Calculated properties

InLu3C in Pm-3m (+0.8% biaxial strain parallel to (110)) was studied in r2SCAN meta-GGA, where its cell volume per atom equals 21.9 Å3/atom.

Mn3Fe2Co2 in Cm was studied in GGA-PBEsol, where its cell volume per atom equals 10.6 Å3/atom.

Within r²SCAN+D3(BJ), Zr2HfS2Te3Se in Cm (Cm ordering, 38% unlike pairs) is found to have a cell volume per atom of 27.3 Å3/atom.

Within r2SCAN meta-GGA, NaLaIn2I6 in R3 is found to have a cell volume per atom of 45.4 Å3/atom.

ordered GaP0.25As0.25Sb0.5 in Amm2 (under 0.5 GPa) was studied in GGA-PBEsol, where its cell volume per atom equals 24.6 Å3/atom.

CuLuO2 in P63/mmc was studied in GGA-PBEsol, where its cell volume per atom equals 14.4 Å3/atom.

Within AM05, Ni2PdIn4 in R-3m is found to have a cell volume per atom of 19.0 Å3/atom.

Within PET-OMat-S (machine-learned potential), Zn2AuLiGe in I4mm is found to have a cell volume per atom of 18.0 Å3/atom.

Ta in Im-3m was studied in CHGNet 0.3.0 (machine-learned potential), where its cell volume per atom equals 18.4 Å3/atom. Measurements on it find a volume of 18.06 Å³/atom (diffraction).

Within Tersoff (force field), ordered Si0.4Ge0.6 in R3m (under 6 GPa) is found to have a cell volume per atom of 20.2 Å3/atom.

stannite-type InMn2CuSe4 (uniaxially strained by -1% along [110]) was studied in GGA-PBEsol, where its cell volume per atom equals 23.4 Å3/atom.

YGe3 in Cmcm (under 2 GPa) was studied in PET-OMat-S (machine-learned potential), where its cell volume per atom equals 20.5 Å3/atom.

Within GGA-PBEsol, cubic GaV4S8 (+1.5% biaxial strain parallel to (001)) is found to have a cell volume per atom of 16.8 Å3/atom. In experiments on unstrained GaV4S8 (F-43m), the volume is 17.34 Å³/atom (diffraction).

FeCo3Pt in P21/m (+0.75% biaxial strain in the (001) plane) was studied in GGA-PBEsol, where its cell volume per atom equals 11.7 Å3/atom.

Within r²SCAN+rVV10, dimanganese nitride in P-31m is found to have a cell volume per atom of 9.9 Å3/atom.

ordered AlSe0.2S0.8 in Immm was studied in GGA-PBEsol, where its cell volume per atom equals 17.4 Å3/atom.